Computed values

Formula & Space group & Case & Functional & Remark & Highest spin moment of any atom [μB] & experiment \\
\hline
TiCoO₃ & Pnma & constrained to the MnTiO₃ lattice & DFT (PBEsol) & - & 2.514 & unstrained TiCoO3 (ilmenite, R-3): ordered moment 3.08 μB (for Co, 1.5 K, neutron powder diffraction) \\
TcMnF₆ & Fm-3m & in the ferromagnetic phase & r2SCAN0 & - & 4.674 & - \\
NdNiO2 & P4/mmm & - & HSEsol & doubtful & 2.874 & - \\
Cr₂BaO₄ & Imma & - & DFT (PBEsol) & not the ground state & 2.374 & - \\